Simulation summary

We ran r2SCAN+rVV10 on ScAlCl6 (space group R3) and found that its magnetic moment is 0.0 μB per atom.
When CdSc2Se4 (space group Fd-3m) is calculated with r2SCAN+rVV10, the density-of-states mass of the electrons is 0.24 mₑ, the electron mass in the lightest direction is 0.26 mₑ, the electron mass in the heaviest direction is 0.26 mₑ, the electrons' distance to the next band at their edge is 0.79 eV, the density-of-states mass of the holes is 1.78 mₑ and the hole mass in the lightest direction is 0.71 mₑ.
When tetragonal Rh₉Zr₈Sb₉ (space group I-4m2) is calculated with r2SCAN meta-GGA (remark: the magnetic order is undecided), the magnetic moment is 0.0 μB per atom.
When orthorhombic RbSnBr₃ (rubidium tin tribromide) (space group Imma) is calculated with r2SCAN+rVV10, the formation energy is -1.3 eV per atom.
We ran r2SCAN meta-GGA on trigonal MoO₃ (molybdic oxide) (space group P31c) and found that its static dielectric constant is 18. Experimentally, MoO3 (Pnma) has a static permittivity of 18 (298 K, at 1-40 kHz).
When cubic Rh₇Sc₄Ge₆ (space group Im-3m) is calculated with r2SCAN meta-GGA, the highest vibration at Γ, without the longitudinal shift is 276 cm⁻¹, the lowest optical vibration is 74 cm⁻¹ and the frequency of Sc in step with its own copies is 186 cm⁻¹.
When ScZrN2 (space group R-3m) is calculated with r2SCAN, for the best-conducting or the mean polarisation, the energy of the lowest plasmon for the best-conducting or the mean polarisation is 2.37 eV.
We ran r2SCAN meta-GGA on orthorhombic Bi₂GeO₅ (space group Cmc2₁) and found that its volume is 15 Å³ per atom. When Bi2GeO5 (Cmc21) is measured, the volume is 14.46 Å³/atom (diffraction).
When monoclinic ZrO₂ (zirconium oxide) (space group P2₁/m) is calculated with r2SCAN meta-GGA, the magnetic moment is 0.0 μB per atom.
When trigonal Cd₅O₆H₂ (space group P-3m1) is calculated with r2SCAN+D4, the magnetic moment is 0.0 μB per atom.
When rhombohedral K₃CO₃F (space group R-3c) is calculated with r2SCAN, of the electrons alone, at long wavelengths, the refractive index is 1.484 and the birefringence is 0.087.
We ran r2SCAN meta-GGA on tetragonal Pd₄ScH₂ (space group I4/m) and found that its volume is 12 Å³ per atom.
When MgZnWN3 (space group Cc) is calculated with r2SCAN meta-GGA, the formation energy is -0.5 eV per atom.
When orthorhombic PbSrI₄ (space group Pmc2₁) is calculated with r2SCAN+rVV10, the formation energy is -1.3 eV per atom.
We ran r2SCAN meta-GGA on cubic BiLi₂Sb (space group Fm-3m) (wavelength: 300, thickness: 10) and found that its redness a* is 0.00, its yellowness b* is 1, its chroma C* is 1, its share of sunlight that a flat surface absorbs is 4 %, its share of daylight that a film 10 nm thick passes is 47 % and its width of the hyperbolic range of photon energy is 0.00 eV.
When monoclinic Ga₂Ag₂TeSe₃ (space group C2) is calculated with HSE06+D3, the formation energy is -0.5 eV per atom.
When tetragonal MnF₂ (manganous fluoride) (space group P4₂/nmc) is calculated with r2SCAN+U, the magnetic moment is 0.0 μB per atom.
We ran r2SCAN meta-GGA on tetragonal BaSiN₂ (space group I-42d) and found that its density is 5.56 g/cm³, its energy above competing phases is 111 meV/atom and its cohesive energy is 5.33 eV/atom.
When orthorhombic LiNaTe (space group Pnma) is calculated with HSE06+D3, the magnetic moment is 0.0 μB per atom.
When orthorhombic MnSiP (space group Aea2) is calculated with r2SCAN meta-GGA, the volume is 12 Å³ per atom.
We ran r2SCAN+rVV10 on rhombohedral ScYS₃ (space group R3c) and found that its volume is 23 Å³ per atom.
We ran r2SCAN+D4 on SbO(OH) (space group P21) and found that its volume is 13 Å³ per atom.
We ran r2SCAN+rVV10 on triclinic Ta₂ScNSe₅ (space group P-1) and found that its density is 6.67 g/cm³, its cohesive energy is 5.45 eV/atom and its states at Fermi level is 0.08 per eV per atom.
When rhombohedral Zn₄KAs₃ (space group R-3m) is calculated with r2SCAN+rVV10, the volume is 21 Å³ per atom.